Simulation summary

r²SCAN predicts that Föppl-structure lithium peroxide has a shear modulus of 57.4 GPa and a Young's modulus (Y) of 139 GPa.
HSE gives lutetium oxychloride [P4/nmm] a calculated E_g^dir of 6.48 eV.
HSE gives iron(II) oxide [C2/c] a mean atomic volume of 10.2 Å³/atom. In experiments on FeO (R-3m), the volume is 10.04 Å³/atom (12 K, diffraction).
r2SCAN+U predicts that MnRaO2 [P4_12_12] has a maximum on-site magnetic moment of 3.97 Bohr magnetons, a magnetization of 0.00 T and a ferromagnetic stabilization energy relative to the lowest competing magnetic order of -38.1 meV per magnetic atom.
r2SCAN+rVV10 gives HPC-bismuth oxide a net magnetic moment μ of 0.00 Bohr magnetons per atom.
r2SCAN+D4 gives NbSeI3 [C2/c] a mean atomic volume of 34.7 Å³/atom.
r²SCAN gives SnPrLi [F-43m] a ρ of 5.70 g/cm^3, an E_compound − E_competing phases of 165 meV atom⁻¹ and an electronic DOS g(E_F) of 0.13 per eV per atom.
r2SCAN+rVV10 predicts that ordered Rb0.5K1.5PtC2 [P2_1/m] has an E_f of -0.14 eV per atom.
r²SCAN predicts that BiCaO2Br [I4mm] has an E_f of -2.12 eV per atom.
HSE predicts that RhSbP [P2_1/c] has a calculated E_g^dir of 0.83 eV.
a study of an altermagnet's splitting in HSE06 (with r2SCAN+U's k-mesh correction) gives BaFe2O4 [Ama2] an average altermagnetic spin splitting (HSE06) of 0.020 eV.
HSE gives ordered Na1.5Li1.5AlF6 [Ia-3d] a calculated E_g^dir of 9.85 eV.
HSEsol predicts that Rb2CuTaS4 [Fddd] has a mean atomic volume of 27.9 Å³/atom. Measurements on it find a volume of 28.19 Å³/atom (diffraction).
r2SCAN+U gives Li3CoFe5F18 [P321] a ferromagnetic stabilization energy relative to the lowest competing magnetic order of -16 meV per magnetic atom.
r²SCAN predicts that WBaON2 [P3m1] has a net magnetic moment μ of 0.00 Bohr magnetons per atom.
GGA-PBE predicts that AlCo3Ce2 [R-3m] has a net magnetic moment μ of 0.00 Bohr magnetons per atom.
r²SCAN gives Fe2ScLiP2 [Pmn2_1] an E_f of -0.80 eV per atom.
r²SCAN predicts that InFe2Hf2 [P4/mbm] has a ρ of 11.05 g/cm^3, an E_compound − E_competing phases of 118 meV atom⁻¹, a cohesive energy per atom of 5.03 eV per atom and an electronic DOS g(E_F) of 0.61 per eV per atom.
r2SCAN+rVV10 gives ordered Na0.5Li0.5TlSe2 [I-4] an E_f of -0.67 eV per atom.
PBE+U gives manganese(II) oxide [Pmn2_1] a net magnetic moment μ of 0.00 Bohr magnetons per atom.
r2SCAN's bands with HSE06's correction to the gap (with spin-orbit coupling) predicts that HgBiO2Br [C2/c] (temperature: 300, doping: 18) has a calculated bandgap including spin-orbit coupling (negative if the bands overlap) of 2.71 eV.
r2SCAN+rVV10 gives BaMnS2 [Cmcm] an E_f of -1.82 eV per atom.
r²SCAN predicts that Mn2B [P6222] has a ρ of 7.29 g/cm^3, an E_compound − E_competing phases of 37 meV atom⁻¹, a cohesive energy per atom of 4.49 eV per atom and an electronic DOS g(E_F) of 0.23 per eV per atom. Experiment gives Mn2B (tetragonal, I4/mcm) a density of 7.18 g/cm³ (theoretical density from lattice).
HSE gives CdTlO2Cl [P2_1/m] a calculated E_g^dir of 1.97 eV, a ρ of 6.13 g/cm^3 and an E_compound − E_competing phases of 123 meV atom⁻¹.